[HSE06+D3(BJ)] rocksalt SrTe(110) [Fm3̄m], film thickness 18.7 Å: IP = 4.63 eV
[r2SCAN meta-GGA] beta-Sn₃N₄(0001), film thickness 8.6 Å: IP = 5.92 eV [measured: Sn3N4 (Fd-3m): ionisation energy = 5.9 eV (film)]
[HSE06 hybrid DFT] diamond cubic Si(111) [Fd3̄m], 12.6-Å-thick slab passivated with hydrogen: IP = 5.17 eV
[DFT (PBEsol)] trigonal CdPbSeTe(112̄0) [P3m1], film thickness 4.6 Å: IP = 5.21 eV
[DFT (PBEsol)] SnSiO4 [P21], (001) surface, 9.4 Å film: IP = 8.20 eV
[DFT-LDA] GaAlN2 [R3m], (11-20) surface, 4.7 Å film: IP = 5.58 eV
[PW91] YScN2 [P4/mmm], (110) surface, 7.0 Å film: IP = 3.14 eV
[LAK] WSSe, Cr_{W} in a sheet, doped with 25% chromium (remark: doubtful): IP = 5.19 eV
[DFT (PBEsol)] monoclinic GaAl₃N₄(010) [Cm], film thickness 7.8 Å: IP = 5.75 eV
[r²SCAN+D4] wurtzite MgO(112̄0) [P6₃mc], film thickness 9.9 Å: IP = 5.86 eV [measured: MgO (Fm-3m): ionisation energy = 6.7 eV (MIES)]
[r2SCAN meta-GGA] trigonal GaInAsSb(112̄0) [P3m1], film thickness 8.6 Å: IP = 5.11 eV
[DFT (PBE)] orthorhombic HgGeSe₂(100) [Pmn2₁], film thickness 5.9 Å: IP = 5.36 eV